β-TiAl2O5 (space group Cmcm), +1.2% uniaxial strain along [010] by r²SCAN -> computed smallest direct gap 3.712 eV
alpha-V2O5, +1.5% biaxial strain in the (100) plane by PBEsol0 -> computed smallest direct gap 4.539 eV; vs experiment: unstrained V2O5 (Pmmn): smallest direct gap 2.3 eV (powder, diffuse reflectance)
MgBe2ZnS4 (space group P-42m), -1% biaxial strain in the (001) plane by LDA -> computed smallest direct gap 3.106 eV
Pb3CdSe3Te (space group R3m) by HSE -> computed smallest direct gap 1.973 eV